DFT results

ordered In0.25Ga0.75N [P3m1, trigonal]; GFN1-xTB (tight binding); lowest optical phonon at the zone centre (negative if imaginary) 58.34 cm⁻¹
NbWS2Se2 [P-6m2], -1% biaxial strain in the (0001) plane; PBE+D3(BJ); lattice constant a 3.257 Å; lattice constant c 12.30 Å; density 7.325 g/cm³; mean distance to the nearest neighbour 2.494 Å; shortest distance from Nb to its first shell of neighbours 2.455 Å; longest distance from Nb to its first shell of neighbours 2.455 Å
lead titanium hafnium oxide (Pb2TiHfO6) [P4/mmm, tetragonal]; DFT-PBE; formation energy -2.35 eV/atom
AgCuHgI4 [P222], +2.4% biaxial strain in the (100) plane, other dimensions held; DFT-PBE; computed band gap 0.55 eV
Ti4MoCN4 [R3m, rhombohedral]; DFT-PBE; volume 9.8 Å³/atom
Zr4ZnGeC2 [P-6m2, hexagonal]; SevenNet-0 (machine-learned potential); volume 17.1 Å³/atom
ordered HgS0.5Te0.5 [P3m1, trigonal], +1% isotropic strain within the (0001) plane; Stillinger-Weber (force field); volume 29.3 Å³/atom
MgCdPbGeO6 [R3]; PET-OMat-S (machine-learned potential); elastic constant C44 53.79 GPa; Poisson's ratio (Hill average) 0.302; longitudinal speed of sound in a polycrystal 5.572 km/s; transverse speed of sound in a polycrystal 2.969 km/s; elastic Debye temperature 430.3 K
B4N3As [P-6m2, hexagonal]; DFT (LDA); electron effective mass 0.08 m_e
willemite-II Si3N4 [I-43d, cubic], strained +1.12% in shear between [001] and [110]; DFT-PBE (remark: without LO-TO splitting); highest zone-center phonon 908 cm-1 [experiment: unstrained Si3N4 (P63/m): highest zone-centre phonon 1047 cm⁻¹ (Raman)]
FeTaS4 [P-6m2], -3% biaxial strain in the (0001) plane; PBE+D3(BJ); lattice constant a 3.135 Å; lattice constant c 11.60 Å; density 6.136 g/cm³; mean distance to the nearest neighbour 2.347 Å; shortest distance from Ta to its first shell of neighbours 2.433 Å; longest distance from Ta to its first shell of neighbours 2.433 Å
iron bromide (FeBr3) [R-3, rhombohedral], +2.4% isotropic strain within the (0001) plane; HSE03; computed band gap 1.92 eV
orthorhombic CaCl2 [Pnnm, orthorhombic]; DFT-PBEsol; computed smallest direct gap 5.380 eV [experiment: band gap 10.5 eV (single crystal, XPS and quantum yield)]
51R-SiC, +4.5% isotropic strain within the (0001) plane; Tersoff (force field); volume 10.9 Å³/atom [experiment: unstrained SiC (51-layer polytype, R3m): volume 10.34 Å³/atom (diffraction)]
Ge3Si3N8 [R3], on the lattice of Zr3Si3N8; HSE06@PBE; computed smallest direct gap 1.856 eV
ordered Ta0.5Nb0.5N [P-6, hexagonal], uniaxial strain ε = -3% along [0001]; PET-OMAD-S (machine-learned potential); energy relative to the unstrained cell 17.70 meV/atom; uniaxial stress, positive in tension -16.87 GPa
CuScF2Br2 [P4mm]; PBE+D3(BJ); density 4.583 g/cm³; mean distance to the nearest neighbour 2.294 Å; lattice constant a 3.644 Å; lattice constant c 8.358 Å; mean distance from the Br site to its first shell of neighbours 2.597 Å
La2FeAlO6 [P4/mmm]; DFT-PBE; lattice constant a 3.828 Å; lattice constant c 7.727 Å; density 6.697 g/cm³; mean distance to the nearest neighbour 2.068 Å
MgYGaSnN4 [Pm]; DFT-PBEsol (remark: doubtful); static dielectric constant 12.3
half-Heusler ScNiSb [F-43m]; DFT-r2SCAN; Poisson's ratio (Hill average) 0.231; longitudinal speed of sound in a polycrystal 5.612 km/s; transverse speed of sound in a polycrystal 3.320 km/s; elastic Debye temperature 412.0 K
TiTa2W2Cr intermetallic [C2/m, monoclinic]; DFT-PBEsol; lattice constant a 8.702 Å; lattice constant b 5.193 Å; lattice constant c 5.067 Å; density 14.40 g/cm³; mean distance to the nearest neighbour 2.673 Å; β of the conventional cell 123.3 °
Sb6SSe4Te4, 2D sheet; DFT (LDA) (remark: doubtful); ionization potential 5.59 eV
C14 ZrMn2 [P63/mmc]; DFT-PBEsol; formation energy -0.23 eV/atom [experiment: formation enthalpy -0.2301 eV/atom (high-temperature drop calorimetry)]
Cd2PI [P3m1, trigonal]; PET-OMAD-S (machine-learned potential); elastic constant C44 6.13 GPa; Poisson's ratio (Hill average) 0.328
lithium indium oxide (LiInO2) [I41/amd, tetragonal], +3% isotropic strain within the (001) plane; DFT-PBEsol; volume 11.1 Å³/atom
Eu3Sb5O12 [I-43m, cubic]; MACE-MPA-0 (machine-learned potential); volume 16.6 Å³/atom [experiment: volume 16.80 Å³/atom (diffraction)]
LuAuSn intermetallic [F-43m, cubic], uniaxial strain ε = +1.6% along [001]; PW91; density of states within about 0.2 eV of the Fermi level 0.080 states/eV per atom
cubic antiperovskite Na3OCl, +1% isotropic strain within the (001) plane; DFT-PBE; energy relative to the unstrained cell 0.871 meV/atom; mean in-plane stress, positive in tension 0.720 GPa
rock-salt LaAs [Fm-3m, cubic], uniaxial strain ε = -0.5% along [111]; rSCAN; energy relative to the unstrained cell 0.210 meV/atom; uniaxial stress, positive in tension -0.422 GPa
LiI [Fm-3m], at 4 GPa; DFT (LDA); volume 21.7 Å³/atom [experiment: LiI (Fm-3m) at ambient pressure: volume 27.00 Å³/atom (diffraction)]
ZnCl2 [R-3m]; PBE+D3(BJ); density 3.528 g/cm³; mean distance to the nearest neighbour 2.469 Å; lattice constant a 3.557 Å; lattice constant c 17.57 Å; mean distance from the Zn site to its 6 nearest neighbours 2.469 Å [experiment: ZnCl2 (phase not stated): density 2.91 g/cm³ (specific gravity)]
strontium niobium ruthenium silicide (SrNbRu2Si2) [P4mm, tetragonal]; MACE-MPA-0 (machine-learned potential); shear modulus (Hill average) 34.66 GPa; Young's modulus (Hill average) 92.24 GPa; elastic constant C11 191.3 GPa; elastic constant C12 80.18 GPa; elastic constant C13 68.13 GPa; elastic constant C33 84.80 GPa